Crystal; Space group; Case; observed; Method; Remark; Volume [Å3/atom]
rhombohedral Ta₂V₃Ge; R3̄m; -; -; MACE-MPA-0 (machine-learned potential); -; 15
CuAu-ordered GaAs₀.₅P₀.₅; -; -; -; PBEsol+D3; -; 21
monoclinic Zr₃Mo₃C₄; C2; -; -; optPBE-vdW; -; 14
H; Pa-3; at 1 GPa; -; PBEsol+D3; doubtful: the pseudopotential, basis or grid may have caused an error; 7
wurtzite gallium phosphide; -; (101̄0) biaxial strain, ε = +1.2%; unstrained GaP (F-43m): volume = 20.24 Å³/atom (diffraction); PBEsol; -; 20
Ti3Mo2Zn; Cmmm; -; -; PBEsol; -; 15
rhombohedral BaCa₂I₆; R3̄m; -; -; r²SCAN+rVV10; -; 44
hexagonal-diamond Ge; P63/mmc; -; Ge (Fd-3m): volume = 22.64 Å³/atom (298 K, diffraction); r²SCAN-L; -; 23
tetragonal MgLaRhSi₂; I4̄m2; -; -; HSE06; -; 19
tetragonal ZrTiNi₂Ge₄; P4mm; P = 10 GPa; -; PET-OMat-S (machine-learned potential); -; 14
monoclinic Cu₃AsTe₂Se₂; C2; +1% uniaxial strain parallel to [001]; -; PBEsol; -; 23
cubic CuSb; Fm3̄m; -; -; PBEsol; -; 19
trigonal Mg₂Zn₆S₅Se₃; P3m1; -; -; PET-OMat-S (machine-learned potential); -; 22
La6Zn4AlIn; I4/mmm; -; -; PBEsol; -; 26
RbKBaSrCl6; R3; -; -; PET-OMAD-S+D3(BJ) (machine-learned potential); -; 33
tetragonal BaRaTe₆; P4̄; -; -; mBEEF; -; 38
tetragonal Li₂Mg₂AsP; P4̄m2; superlattice period 1 + 1; -; PBEsol; -; 19
trigonal Hg₃Mn₃Se₄Te₂; P3m1; -; -; MACE-MPA-0 (machine-learned potential); not the ground state; 31
tetragonal Heusler FeRh₂Sb; -; -; -; SevenNet-l3i5 (machine-learned potential); -; 15
orthorhombic Li₂SnS₃; Imm2; -; Li2SnS3 (C2/c): volume = 18.06 Å³/atom (296 K, diffraction); r²SCAN; -; 22
hexagonal niobium monocarbide; P6̄2m; -; NbC (Fm-3m): volume = 11.16 Å³/atom (diffraction); PET-OMAD-S (machine-learned potential); -; 12
orthorhombic ordered Si₀.₅Ge₀.₅; Pmma; (010) biaxial strain, ε = +1.5%; -; GFN1-xTB (tight binding); -; 24
tetragonal Nb₂S; P4/nmm; -; -; rVV10; -; 18
orthorhombic TiNbRu₃Al; Amm2; -; -; r²SCAN; -; 15